First-principles data

Nb₄O₇ (P1̄) / r²SCAN / formation energy per atom: -2.61 eV atom⁻¹
Mo₂₆Au (Im3̄m) / r²SCAN / formation energy per atom: 0.06 eV atom⁻¹
NaGdSi2N4 (Pca21) / HSE06 / formation energy per atom: -1.19 eV atom⁻¹
ZrCoAl₂ (Cmcm) / r²SCAN / mean energy for a set of vacant lattice sites: 2.06 eV
RbSc₂Hf₄TiN₈ (R3̄m) / r²SCAN / computed energy gap: 0.00 eV
(13̄2)-oriented CsAlAs₂S₅ surface (P1) / r²SCAN (remark: perhaps lowered by a distortion) / γ_surf: 0.34 J/m2
AsS₇ (P1) / r2SCAN+rVV10 / modulus of rigidity: 4 GPa / E: 11 GPa
Ga₂HfTeSe₃ (P3m1) / HSE06 / computed direct gap Eg^dir: 1.44 eV / computed band gap including spin-orbit coupling: 0.31 eV
Cs₂VSbSeS₄ (Pnma) / r2SCAN+rVV10 / net spin moment: 0.00 μB per atom
Na₂Sr₃NdCuZn₄Si₅ (P6₃mc) / r2SCAN+rVV10 / bulk elastic modulus: 50 GPa
Sc₃S₄ (I4/mmm) / r²SCAN / mass density: 3.17 g/cm3 / formation energy with respect to competing phases: 49 meV atom⁻¹ / atomisation energy per atom: 5.58 eV atom⁻¹ / electronic DOS g(EF): 0.26 per eV per atom
UNi₂P₂ (I4/mmm), spin polarization neglected / r²SCAN / mass density: 10.07 g/cm3 / atomisation energy per atom: 5.08 eV atom⁻¹ / electronic DOS g(EF): 1.337 per eV per atom
NbCoSi (Pnma), (101) surface / RPBE (remark: on (101), next to Co and Nb) / DFT-RPBE N₂ dissociation barrier starting from the gas-phase molecule: 0.52 eV / RPBE activation energy for N₂* dissociation: 1.18 eV / N₂ dissociation TS energy (RPBE): 0.52 eV
Cs₃Al₁₁O₁₈ (P3̄m1) / r2SCAN+rVV10 / bulk elastic modulus: 112 GPa
CsCu₂NbSe₂S₂ (P4̄) / r2SCAN+rVV10 / mass density: 3.94 g/cm3 / formation energy with respect to competing phases: 46 meV atom⁻¹ / atomisation energy per atom: 4.32 eV atom⁻¹
NaSrCdInS₄ (P2/m) / r2SCAN+rVV10 / net spin moment: 0.00 μB per atom
CsPd₁₅S₂ (P3̄) / r²SCAN / modulus of rigidity: 29 GPa / E: 78 GPa
SrMg₂N₂ (P6₃/mmc) / HSE06 / computed energy gap: 2.58 eV
ZnAlAsS (R3m) / HSE06+D3 / V/N: 20.7 Å³ per atom
NaUO₃ (sodium uranate(V)) (Pnma) / r²SCAN / highest magnetic moment on any atom: 0.91 μ_B / saturation magnetisation μ_0M_s: 0.00 T / magnetic energy difference ΔE = E_other − EFM (lowest-energy other order): -10 meV per magnetic atom [experiment: ordered moment 0.2 μB (for U, roughly, at a low temperature, by neutron diffraction, on a powder)]
Be(HCO3)2 (C2/c), (001) surface / r²SCAN / VBM depth below vacuum (semi-local functional): 8.34 eV / electron affinity χ from a semilocal functional: 1.41 eV
LiBaAl₃N₄ (P1̄) / PBEsol ΔSCF, scaled to measurement / estimated position of the lowest-energy 4f–5d absorption of trivalent cerium: 2.48 eV
Hf₃Si₄Se₂ (I4/mmm) / r2SCAN+rVV10 / V/N: 17.9 Å³ per atom
ScRh2Si2 (I4/mmm) / r²SCAN / net spin moment: 0.00 μB per atom